Computed values

DFT-r2SCAN gives LiEuAsS₃ [P2₁/c] an electric field gradient V_zz at Li of -0.13 ×10²¹ V/m², an EFG asymmetry (Li) of 0.94, an absolute value of eQV_zz/h at the lithium nucleus of 0.129 MHz, a position of the highest-frequency peak in the lithium NQR spectrum of 0.073 MHz, an electric field gradient V_zz at Eu of 2.83 ×10²¹ V/m² and an EFG asymmetry (Eu) of 0.30.
r2SCAN+U shifted to the HSE06 gap gives NaCoF₄ [P2₁/c] an E_onset (direct absorption, α = 1/μm) of 4.44 eV, a calculated absorption onset energy minus bandgap of 0.01 eV, an E_onset (direct absorption, α = 10/μm) of 4.50 eV, a direct contribution to the absorption coefficient at 589 nm of 0.00 per μm and an ideal solar cell efficiency for a 0.5 μm thick absorber with direct absorption only of 0.0 %.
DFT-r2SCAN predicts that Y₂PSe [R3̄m] has a reflectance dip wavelength of 640 nm and a R at the reflectance dip of 9 %.
r2SCAN+rVV10 shifted to the HSE06 gap predicts that TiC₅H₅Cl₃ [P2₁/m] has an E_onset (direct absorption, α = 1/μm) of 3.78 eV, a calculated absorption onset energy minus bandgap of 0.01 eV, an E_onset (direct absorption, α = 10/μm) of 3.90 eV, a direct contribution to the absorption coefficient at 589 nm of 0.00 per μm and an ideal solar cell efficiency for a 0.5 μm thick absorber with direct absorption only of 0.3 %.
r2SCAN+rVV10 shifted to the HSE06 gap predicts that Ag2MnSiSe4 [Pmn21] has a n_a(589 nm) of 2.82, an index of refraction along b at a wavelength of 589 nm of 2.81 and a n_c(589 nm) of 2.88.
DFT-r2SCAN gives Hf₂RuGe₂ [P4/mbm] a volume per atom of 17.0 Å³/atom.
r2SCAN+rVV10 predicts that La₄Y₃ScTe₈ [R3̄m] has an interband part of Im ε(ω) at a photon energy of 0.5 eV of 13, an interband part of Im ε(ω) at a photon energy of 0.75 eV of 4.3, an interband part of Im ε(ω) at a photon energy of 1 eV of 3.1, an interband part of Im ε(ω) at a photon energy of 1.25 eV of 2.8, an interband part of Im ε(ω) at a photon energy of 1.5 eV of 2.9 and an interband part of Im ε(ω) at a photon energy of 2 eV of 3.2.
DFT-r2SCAN gives CaBiSc₂O₆ [R3] a formation energy per atom of -2.87 eV per atom.
DFT-r2SCAN gives Ba₂Pd₁₂P₇ [P3̄] a resistivity–mean free path product along the worst axis of 29.6 ×10⁻¹⁶ Ω m².
DFT-r2SCAN predicts that Ti2NbB6 [P6/mmm] has a D(E_F) of 0.22 per eV per atom.
DFT-r2SCAN gives Hf₂Zr₄C₃P₃ [C2/c] a formation energy per atom of -1.24 eV per atom.
DFT-r2SCAN gives CaMg₃GeN₄ [I4₁/a] a bulk-to-shear modulus ratio of 1.83, a longitudinal sound velocity of 7.54 km s⁻¹, a sound velocity v_T (shear mode) of 4.24 km s⁻¹, a mean sound velocity v_m of 4.72 km s⁻¹, a Debye temp. of 602 K and an amorphous limit of the lattice thermal conductivity of 1.6 W m⁻¹ K⁻¹.
r2SCAN+rVV10 gives Ba₆Pt₂P [C2/m] a calculated energy gap of 0.00 eV.
DFT-r2SCAN gives Mg₄PtSi₂ [R3̄m] an abs. cross section per particle volume (small sphere in water, 400–700 nm) of 13 μm²/μm³ and an abs. cross section per particle volume (small sphere in water, 700–1350 nm) of 12 μm²/μm³.
DFT-HSE06 predicts that Rb₂CaCuCl₅ [Cmc2₁] has a calculated minimum direct band gap of 4.08 eV and a calculated band gap including spin-orbit coupling of 4.02 eV.
DFT-r2SCAN predicts that Ba₃ScNb₂O₉ [P3̄m1] has a formation energy per atom of -3.31 eV per atom.
DFT-r2SCAN gives SrAl3AmO7 [Cmm2] a volume per atom of 13.3 Å³/atom.
DFT-r2SCAN predicts that CaAu₂GaSn [P4/nmm] has a spectral width of the indefinite-permittivity range of 0.00 eV and an interband ε_2 averaged over 800–2500 nm of 34.
DFT-r2SCAN gives cubic Mg₃As₂ [Ia3̄] an elastic stiffness constant C11 of 85.3 GPa, an elastic stiffness constant C12 of 39.1 GPa and an elastic stiffness constant C44 of 37.4 GPa.
DFT-r2SCAN predicts that CaBe2Ge2-type ThCo₂P₂ has an elastic stiffness constant C11 of 307 GPa, an elastic stiffness constant C12 of 98.6 GPa, an elastic stiffness constant C13 of 128 GPa, an elastic stiffness constant C33 of 305 GPa, an elastic stiffness constant C44 of 129 GPa and an elastic stiffness constant C66 of 87.6 GPa.
DFT-r2SCAN predicts that NaPu₂F₇ [R3̄m] has a formation energy per atom of -3.88 eV per atom.
DFT-r2SCAN predicts that ScMgPt2 [Fm-3m] has an interband part of Im ε(ω) at a photon energy of 3 eV of 5.8 and an interband part of Im ε(ω) at a photon energy of 5 eV of 8.8.
DFT-r2SCAN gives ordered LiHf₀.₅Zr₀.₅ON [P4/mmm] an atomization energy per atom with SOC of 6.07 eV per atom.
DFT-r2SCAN gives Sr₃AuGa [C2/m] a volume per atom of 35.9 Å³/atom.
DFT-r2SCAN gives YSc₂N [R3̄m] a 4d-projected local density of states at the Fermi level per eV per yttrium atom of 0.90, a 3d-projected local density of states at the Fermi level per eV per scandium atom of 0.91 and a 2p-projected local density of states at the Fermi level per eV per nitrogen atom of 0.035.
DFT-r2SCAN gives MgZrZn17 [R3m] an interband part of Im ε(ω) at a photon energy of 3 eV of 23 and an interband part of Im ε(ω) at a photon energy of 5 eV of 4.1.
DFT-r2SCAN predicts that Y₁₂Co₅Al [Immm] has a mean Bader charge on cobalt atoms of -2.03 e and a mean Bader charge on aluminum atoms of -2.44 e.
r2SCAN+rVV10 gives SrCaZnSbAs [Cmc2₁] an electric field gradient V_zz at Sb of -19.2 ×10²¹ V/m², an EFG asymmetry (Sb) of 0.73, an absolute value of eQV_zz/h at the antimony nucleus of 252 MHz, a position of the highest-frequency peak in the antimony NQR spectrum of 69.7 MHz, an electric field gradient V_zz at As of -12.7 ×10²¹ V/m² and an EFG asymmetry (As) of 0.67.
r2SCAN+U gives MgV₅O₁₂ [P1] a volume per atom of 10.6 Å³/atom.
DFT-r2SCAN gives Mg₂TiIr₂ [Cmmm] a mean Bader charge on magnesium atoms of 1.31 e, a mean Bader charge on titanium atoms of 1.61 e and a mean Bader charge on iridium atoms of -2.11 e.
DFT-r2SCAN gives CuGaAl₄ [C2/m] a d_NN(Ga–Al) of 2.68 Å and a d_NN(Cu–Al) of 2.71 Å.
r2SCAN + spin-orbit coupling predicts that Heusler Pd₂MnSb [Fm3̄m] has a spin magnetization of 0.79 T. In the lab, Pd2MnSb (Fm-3m) shows a net moment of 1.1 μB/atom.